- hexagonal C3 Cd1 N3 Na1 S3 (space group P63/m): HSE06, on the structure from r2SCAN HSE06 electronic dielectric constant 2.52
- cubic Cu1 Li2 P1 (space group F-43m): r2SCAN+rVV10 volume per atom 11.7 Å³/atom [experiment: Cu1 Li2 P1 (P-3m1): volume 13.68 Å³/atom (diffraction)]
- NaAlTe2 (space group Pna21): a fit to the RPA's screening (on r2SCAN's bands) inverse screening radius 1.10 Å⁻¹
- rhombohedral Fe1 Li1 Mn2 O6 (space group R3): HSE06 volume per atom 9.1 Å³/atom